{"formula": "Ca2TlPb5", "sg": "Pbam, no. 55", "xc": "r2SCAN+rVV10", "E_form [eV/atom]": -0.40}
{"formula": "BiInSe", "sg": "Pnma", "xc": "r2SCAN+rVV10, without spin-orbit coupling, over all directions", "electron effective mass m* [m_0]": 0.12}
{"formula": "Ag2CdSiTe3S", "sg": "Cm, no. 8", "xc": "r2SCAN+rVV10", "theoretical density [g/cm³]": 5.64, "decomposition energy ΔE_d (compound minus competing phases) [meV per atom]": 63, "atomization energy per atom [eV/atom]": 3.14}
{"formula": "V3Co20B6", "sg": "Fm-3m, no. 225", "xc": "Meep, on r2SCAN", "extinction ratio of the wire grid at 365 nm [dB]": 33.8, "WGP transmittance at 365 nm [%]": 68}
{"formula": "NaBa4Cd3", "sg": "P4/mmm", "case": "(001) surface", "xc": "r2SCAN", "surface energy per unit area [J m⁻²]": 0.24}
{"formula": "Ag2HgO2", "sg": "P43212, no. 96", "xc": "HSE06", "theoretical band-gap energy [eV]": 1.39}
{"formula": "ordered BeGeAs0.5P1.5", "sg": "C2, no. 5", "xc": "r2SCAN's bands fitted to HSE06's (with spin-orbit coupling)", "input bandgap (HSE06+SOC) [eV]": 1.42}
{"formula": "Ti2GeC MAX phase", "experiment": "density = 5.68 g/cm³ (theoretical density from lattice parameters)", "xc": "r2SCAN", "theoretical density [g/cm³]": 5.63, "decomposition energy ΔE_d (compound minus competing phases) [meV per atom]": -3, "atomization energy per atom [eV/atom]": 6.10, "D(E_F) [per eV per atom]": 0.39}
{"formula": "CuSb", "sg": "P63/mmc, no. 194", "xc": "r2SCAN+rVV10, Reuss's bound at 300 K", "Reuss bulk modulus K_R at 300 K (r2SCAN) [GPa]": 91.0}
{"formula": "inverse trirutile Mn2TeO6", "sg": "P42/mnm, no. 136", "xc": "HSE06", "theoretical band-gap energy [eV]": 2.37}
{"formula": "Sr2MnRuO6", "sg": "I4/m, no. 87", "xc": "r2SCAN", "remark": "the magnetic order is undecided", "net magnetic moment μ [Bohr magnetons per atom]": 0.00}
{"formula": "BaZn2O3", "sg": "Immm, no. 71", "xc": "Boltzmann equation in r2SCAN", "fractional contribution of intermode tunnelling to κ_ph at T = 300 K from the phonon Boltzmann equation in r2SCAN [%]": 9.90, "lattice thermal conductivity anisotropy κ_max/κ_min at 300 K (r2SCAN)": 1.1, "κ_lat along the lowest-conductivity axis (T = 300 K, r²SCAN) [W/m·K]": 3.90, "mode-averaged phonon linewidth normalized by frequency at 300 K with the r2SCAN meta-GGA [%]": 4.8, "Tr(κ_L)/3 at 300 K from DFT (r2SCAN) and the Boltzmann transport equation [W/m·K]": 4.07}
{"formula": "Ba3RhO5", "sg": "Immm", "xc": "r2SCAN", "theoretical density [g/cm³]": 6.62, "decomposition energy ΔE_d (compound minus competing phases) [meV per atom]": 24, "atomization energy per atom [eV/atom]": 5.14, "D(E_F) [per eV per atom]": 0.26}
{"formula": "TiNbSbO6", "sg": "Cc, no. 9", "xc": "r2SCAN", "net magnetic moment μ [Bohr magnetons per atom]": 0.00}
{"formula": "CuGe12Si16P3", "sg": "P1", "case": "(001) surface", "xc": "r2SCAN", "remark": "may be polar", "surface energy per unit area [J m⁻²]": 1.09}
{"formula": "Mn2Fe5", "sg": "P-1, no. 2", "xc": "r2SCAN", "E_form [eV/atom]": 0.11}
{"formula": "chalcopyrite CdSnAs2", "sg": "I-42d", "xc": "r2SCAN", "net magnetic moment μ [Bohr magnetons per atom]": 0.00}
{"formula": "Li3Co3Ge6O16", "sg": "P21, no. 4", "xc": "r2SCAN+U, with HSE06's ε∞", "total (electronic + ionic) dielectric constant": 10.9}
{"formula": "ScTa2Al4", "sg": "I4/mmm", "xc": "r2SCAN", "E_form [eV/atom]": -0.39}
{"formula": "TlEr3Te2", "sg": "Immm, no. 71", "xc": "Boltzmann equation in r2SCAN+rVV10", "mean fractional phonon linewidth ⟨Γ/ω⟩ at T = 300 K from vdW-corrected r²SCAN [%]": 0.7}
{"formula": "Zn4BeS5", "sg": "I-4m2", "xc": "Boltzmann equation in the hybrid HSE06", "relative coherence contribution to the lattice thermal conductivity at 300 K (BTE, HSE06) [%]": 0.79, "lattice thermal conductivity anisotropy ratio κ_max/κ_min at 300 K (BTE, HSE06)": 1.36, "lattice thermal conductivity along the least conductive direction at 300 K (BTE, HSE06) [W/m·K]": 15.47, "mode-averaged phonon linewidth normalized by frequency at 300 K with the HSE06 hybrid functional [%]": 1.3, "direction-averaged lattice thermal conductivity κ_lat at 300 K from the HSE06 phonon BTE [W/m·K]": 19.22}
{"formula": "Sr2Cu2ZrS5", "sg": "C2/m", "xc": "HSE06", "theoretical minimum vertical gap between the valence and conduction bands [eV]": 1.10, "bandgap calculated with spin–orbit coupling (SOC) [eV]": 0.86}
{"formula": "MgSnO3", "sg": "R3c, no. 161", "xc": "r2SCAN", "optical dielectric constant": 3.74, "lowest zone-centre optical mode frequency [cm-1]": 195, "highest phonon frequency at Γ with the non-analytical term correction [cm-1]": 728, "mean wavenumber of the polar vibrational modes [cm-1]": 337}
{"formula": "RhPd3Bi8", "sg": "P2/m, no. 10", "xc": "r2SCAN+rVV10", "net magnetic moment μ [Bohr magnetons per atom]": 0.00}
{"formula": "Li4NiFe3(PO4)4", "sg": "Pm, no. 6", "xc": "r2SCAN+U", "largest atom-resolved magnetic moment [Bohr magnetons]": 3.45, "saturation magnetization [T]": 0.08, "energy of the lowest non-ferromagnetic order relative to the ferromagnetic state [meV per magnetic atom]": -12}
{"formula": "Ca3SnTe4", "sg": "P4/mmm, no. 123", "xc": "a thermal average over PBEsol's bands (fitted to HSE06's, with spin-orbit coupling)", "electron conductivity effective mass (HSE06) [m_0]": 0.138, "hole conductivity effective mass (HSE06 bands) [m_0]": 0.098}
{"formula": "ZrTiIr", "sg": "I4mm, no. 107", "xc": "r2SCAN", "net magnetic moment μ [Bohr magnetons per atom]": 0.00}
{"formula": "Pu2ZnGa3", "sg": "P6/mmm", "xc": "r2SCAN", "E_form [eV/atom]": -0.50}
{"formula": "La3Sn7", "sg": "Cmmm, no. 65", "experiment": "volume = 28.15 Å³/atom (293 K, diffraction)", "xc": "r2SCAN", "cell volume per atom [Å³/atom]": 28.9}
{"formula": "Sc2TiO5", "sg": "Cmc21", "xc": "r2SCAN", "optical dielectric constant": 4.40, "lowest zone-centre optical mode frequency [cm-1]": 113, "highest phonon frequency at Γ with the non-analytical term correction [cm-1]": 856, "mean wavenumber of the polar vibrational modes [cm-1]": 267}
{"formula": "Y3SbO7", "sg": "Cmcm, no. 63", "xc": "r2SCAN", "theoretical minimum vertical gap between the valence and conduction bands [eV]": 4.10}
{"formula": "GeS2", "sg": "I-42d", "xc": "r2SCAN", "κ_L along a at 300 K (BTE, r2SCAN) [W/m·K]": 6.55, "r2SCAN lattice thermal conductivity κ_L in the b direction at 300 K from the phonon Boltzmann equation [W/m·K]": 6.55, "lattice contribution to the c-axis thermal conductivity at 300 K from Boltzmann transport theory at the r2SCAN level [W/m·K]": 8.99, "mean free path above which phonons carry half of the heat at 300 K (Boltzmann transport, r²SCAN) [nm]": 37.0, "direction-averaged phonon thermal conductivity of the isotopically pure crystal at 300 K from the Boltzmann transport equation with r2SCAN [W/m·K]": 7.57, "relative weight of four-phonon processes in the scattering of heat-conducting phonons at 300 K (r2SCAN Boltzmann transport) [%]": 13.3}